At the optB88-vdW level, δ-erbium(III) sulfide shows a lattice parameter along the a axis of 10.090 angstrom, a b lattice parameter of 3.970 angstrom, a lattice constant c of 17.513 angstrom and an interaxial angle β of 98.65 degrees.
According to HSE06, thallium gallium telluride (TlGaTe2) (I4/mcm, no. 140) has a lattice parameter along the a axis of 8.589 angstrom and a lattice constant c of 6.885 angstrom. In the lab, it shows a = 8.429 Å.
At the vdW-DF2 level, alpha-SnO (P4/nmm) shows a lattice parameter along the a axis of 3.960 angstrom and a lattice constant c of 5.512 angstrom. In the lab, it shows a = 3.802, c = 4.836 Å (litharge type (B10), 299 K).
At the r2SCAN+D4 level, lithium metagermanate (Li2GeO3) (Cmc2_1, no. 36) shows a lattice parameter along the a axis of 9.551 angstrom, a b lattice parameter of 5.427 angstrom and a lattice constant c of 4.836 angstrom. Measurements on it find a = 9.634, b = 5.481, c = 4.843 Å (diffraction, on the paper's own axes).
According to BLYP, CdSb-type zinc monoarsenide has a lattice parameter along the a axis of 5.969 angstrom, a b lattice parameter of 7.445 angstrom and a lattice constant c of 7.828 angstrom. When it is measured, a = 5.677, b = 7.28, c = 7.559 Å (X-ray diffraction, on the paper's own axes).
According to PBE, L12 Fe3Pt (Pm-3m) has a lattice parameter along the a axis of 3.737 angstrom. Measurements on Fe3Pt (Pm-3m) find a = 3.727 Å.
According to r2SCAN+rVV10, chalcopyrite copper aluminum ditelluride has a lattice parameter along the a axis of 6.014 angstrom and a lattice constant c of 11.955 angstrom. As measured, it has a = 5.976, c = 11.8 Å (chalcopyrite, 298 K).
According to PBE, C15 NbCo2 (Fd-3m) has a lattice parameter along the a axis of 6.727 angstrom. Measurements on NbCo2 (Fd-3m) find a = 6.75 Å (MgCu2 type (C15)).
According to optB86b-vdW, vanadyl molybdate (VMoO5) (P4/n, no. 85) has a lattice parameter along the a axis of 6.587 angstrom and a lattice constant c of 4.307 angstrom. Experimentally, it has a = 6.608 Å.
At the BLYP level, K2AgIn3Se6 (C2/c) shows a lattice parameter along the a axis of 12.217 angstrom, a b lattice parameter of 12.189 angstrom, a lattice constant c of 22.166 angstrom and an interaxial angle β of 98.37 degrees.
At the revPBE+D3 level, γ-nickel orthosilicate (remark: D3 may have made this false) shows a lattice parameter along the a axis of 8.088 angstrom. When Ni2SiO4 (Fd-3m) is measured, a = 8.043 Å (γ (spinel), 296 K, X-ray diffraction).
At the PBE level, RbSc(SeO3)2 (P6_3mc, no. 186) shows a lattice parameter along the a axis of 5.673 angstrom and a lattice constant c of 12.808 angstrom. Measurements on it find a = 5.593, c = 12.233 Å (298 K, diffraction).
At the LAK level, half-Heusler LiCdP (F-43m, no. 216) shows a lattice parameter along the a axis of 6.194 angstrom. As measured, it has a = 6.096 Å (MgAgAs type).
At the vdW-DF2 level, calcium titanium silicate (CaTiSiO5) (C2/c, no. 15) shows a lattice parameter along the a axis of 6.707 angstrom, a b lattice parameter of 8.871 angstrom, a lattice constant c of 7.176 angstrom and an interaxial angle β of 114.03 degrees.
According to vdW-DF-cx, cubic CoSe2 (Pa-3) has a lattice parameter along the a axis of 5.766 angstrom. Measurements on CoSe2 (Pa-3) find a = 5.859 Å.
At the LAK level, hexagonal Mn5Si3 (P63/mcm) shows a lattice parameter along the a axis of 7.073 angstrom and a lattice constant c of 4.895 angstrom. In experiments on it, a = 6.91, c = 4.81 Å (hexagonal D8_8, 300 K).
According to revPBE, Li2Pd3B (P4332) has a lattice parameter along the a axis of 6.865 angstrom. Experiment gives it a = 6.753 Å (diffraction).
At the r2SCANh level, cubic double perovskite Ba2YbTaO6 shows a lattice parameter along the a axis of 8.385 angstrom. Experiment gives it a = 8.39 Å (diffraction).
At the optB86b-vdW level, delafossite silver indium oxide shows a lattice parameter along the a axis of 3.298 angstrom and a lattice constant c of 18.990 angstrom. Experiment gives it a = 3.276, c = 18.875 Å (3-layer polytype, powder X-ray diffraction).
At the BLYP level, YbFe2O4 (R-3m) shows a lattice parameter along the a axis of 3.478 angstrom and a lattice constant c of 25.808 angstrom. In experiments on it, a = 3.45 Å.
At the r2SCAN+D4 level, eitelite Na2Mg(CO3)2 shows a lattice parameter along the a axis of 4.924 angstrom and a lattice constant c of 16.195 angstrom. Experiment gives it a = 4.946, c = 16.422 Å (diffraction).
At the r2SCAN+D4 level, gamma′-tetrairon nitride shows a lattice parameter along the a axis of 3.782 angstrom. In experiments on Fe4N (Pm-3m), a = 3.799 Å (γ, powder, in multiphase product, ammonia at 450 C, X-ray diffraction).
At the SCAN level, Na2Ga2GeS6 (Fdd2, no. 43) shows a lattice parameter along the a axis of 12.597 angstrom, a b lattice parameter of 22.600 angstrom and a lattice constant c of 7.257 angstrom. Experiment gives it a = 12.405, b = 22.73, c = 7.274 Å (293 K, diffraction, on the paper's own axes).
At the LDA level, C-type gadolinium oxide shows a lattice parameter along the a axis of 10.622 angstrom. Measurements on it find a = 10.811 Å (293 K, diffraction).